Simulation summary

sX-LDA run on Cd4SeSPo2 [I-4] finished: theoretical E_g = 0.36 eV
DFT-LDA run on Ti₄CN [Cmmm] finished: theoretical E_g = 0.00 eV
rVV10 run on ordered HgTe₀.₂₅Se₀.₇₅ [Pm] finished: theoretical E_g = 0.00 eV
HSE06 hybrid DFT run on BaZnNiGa [R3m] finished: theoretical E_g = 0.00 eV
optB88-vdW run on InGa₃P₂Sb₂ [P3m1], (0001) plane strained biaxially by +3%, remaining dimensions unchanged finished: theoretical E_g = 0.00 eV
HSE06 hybrid DFT run on CaHgZn₂Te₄ [I-4] finished: theoretical E_g = 1.54 eV
HSE06 hybrid DFT run on La4Si3GeO14 [Pm] finished: theoretical E_g = 6.30 eV
SG4 run on NiB₄ [R-3m], (0001) plane strained biaxially by +1% finished: theoretical E_g = 0.00 eV
HSE06 hybrid DFT run on HfZrGe [P4/nmm] finished: theoretical E_g = 0.00 eV
DFT (PBEsol) run on Cs2KOBr [P4/mmm] finished: theoretical E_g = 0.38 eV
HISS+SOC run on LaAgOS [Cmme] finished: theoretical E_g = 2.92 eV
PBEsol+DMFT run on L21 TiCo₂Al, (001) plane strained biaxially by +3.6% finished: theoretical E_g = 0.00 eV
r2SCAN+SOC run on ordered Ta₀.₂₅Nb₀.₇₅ [Cmcm] finished: theoretical E_g = 0.00 eV
HSE06 hybrid DFT run on ZnTl₂Se₄ [I-42m] finished: theoretical E_g = 0.79 eV
DD-r2SCANH run on Ba6SeTe3S2 [C2] finished: theoretical E_g = 2.92 eV
GW (G₀W₀@r2SCAN) run on BiCuSeTe [R-3m] finished: theoretical E_g = 0.71 eV
GW (G₀W₀@r2SCAN) run on CaSnO₃ [C2/m] finished: theoretical E_g = 4.35 eV; vs measured: CaSnO3 (Pnma): band gap = 4.6 eV (powder, diffuse reflectance)
rVV10 run on Sn₅SSe₃Te [I4mm] (remark: doubtful: the gap is so narrow that the bands may be crossed or inverted) finished: theoretical E_g = 0.13 eV
r2SCAN+D3(BJ)-ATM run on PdCu₅ [P-62m] finished: theoretical E_g = 0.00 eV
DFT-LDA run on NbSbP₂O₁₀ [P4mm] finished: theoretical E_g = 1.40 eV
HSE06 hybrid DFT run on alpha-GeSe finished: theoretical E_g = 1.36 eV; vs measured: band gap = 1.16 eV (orthorhombic)
HISS+SOC run on 1T-SiTe2 [P-3m1], -1% uniaxial strain along [11-20] finished: theoretical E_g = 0.00 eV
B3LYP run on wulfenite (PbMoO₄), pressurized to 3 GPa finished: theoretical E_g = 4.25 eV
DD-r2SCANH run on InGa2AlP4 [P-42m] finished: theoretical E_g = 2.27 eV
MN15 run on ordered BaSe₀.₈Te₀.₂ [Immm] finished: theoretical E_g = 3.54 eV
HSE06 hybrid DFT run on CaBiS₂Br [C2/m] finished: theoretical E_g = 2.72 eV
HSE06 hybrid DFT run on BaHfSb₂O₈ [C2/m], in the BaHfAs₂O₈ lattice finished: theoretical E_g = 4.23 eV
HSE06 hybrid DFT run on moganite (SiO₂), (100) plane strained biaxially by +1.5% finished: theoretical E_g = 7.48 eV; vs measured: unstrained SiO2 (amorphous, fused silica): band gap = 8.9 eV
mBJ run on MgCd3S2Te2 [Pm] finished: theoretical E_g = 1.79 eV
r2SCAN+SOC run on Ba₂Sr₂Mg₄Si₃Ge [I4mm] finished: theoretical E_g = 0.00 eV
GLLB-SC run on wurtzite BeTe, pressurized to 1 GPa finished: theoretical E_g = 3.38 eV; vs measured: BeTe (F-43m) at ambient pressure: band gap = 2.8 eV (indirect)
r2SCAN meta-GGA run on Ba2HgO2Br2 [C2/m] finished: theoretical E_g = 3.93 eV